First-principles data

| compound | symmetry | system | method | remark | result | expt. |
|---|---|---|---|---|---|---|
| CuBS2 | P21, #4 | +0.75% [001] uniaxial strain | hybrid DFT (HSE06) | - | longest Cu bond length in the first coordination shell 2.824 Å; average transverse strain -0.194 % | - |
| BiTe2I4 | P-1, #2 | - | PET-OMat-S+D3(BJ) (machine-learned potential) | - | softest optical mode frequency at q = 0 (negative if unstable) 17.55 cm⁻¹ | - |
| AgSbTe2 | Cmmm, #65 | - | DFT (r2SCAN) | - | electronic density of states near the Fermi level (within about 0.2 eV) 0.393 states/eV per atom | - |
| MnCoB2 | Pmc21 | at 6 GPa | HISS | doubtful | atomic volume 8.5 Å³/atom | - |
| Ti2Si5C7 | R3m, #160 | (0001) biaxial strain, ε = -1.5% | DFT (r2SCAN) | - | hole effective mass mh* harmonically averaged over directions 0.834 m0; E(ε) − E(0) 8.054 meV atom⁻¹; mean biaxial stress (tension positive) -7.829 GPa | - |
| Ag2CuPO4 | P1 | +0.8% uniaxial strain along [001] | BEEF-vdW | - | hole effective mass mh* harmonically averaged over directions 2.735 m0 | - |
| ScGe2 | Cmcm, #63 | - | DFT (r2SCAN) | - | atomic volume 18.4 Å³/atom | - |
| IF5 | Cmc21 | at 2 GPa | HSE06+D3 | - | atomic volume 14.9 Å³/atom | IF5 (C2/c) at ambient pressure: volume = 15.91 Å³/atom (diffraction) |
| Sc5AgS8 | F-43m, #216 | - | DFT (PBEsol) | - | B0 78 GPa | - |
| Ag2FeCuSb2O8 | P-4, #81 | - | DFT (LDA) | - | total magnetic moment per atom 0.32 μ_B/atom | - |
| TiPd2Co | P4/mmm, #123 | fixed HfPd2Co cell | DFT (PBEsol) | - | electronic density of states near the Fermi level (within about 0.2 eV) 0.730 states/eV per atom; mean Fermi speed 2.245 10⁵ m/s; spin polarization P close to the Fermi level -85.30 %; maximum spin magnetic moment on a single atom 1.079 μB; E_MAE (easy axis > 0) -0.013 meV atom⁻¹; MAE per unit volume (positive for easy-axis anisotropy) -0.146 MJ/m³ | - |
| C6H16B2Cl4N2 | P-1, #2 | +4.5% biaxial strain in (001), no Poisson relaxation | DFT (LDA) | - | calculated smallest valence-to-conduction band gap at the same k-point 6.000 eV | - |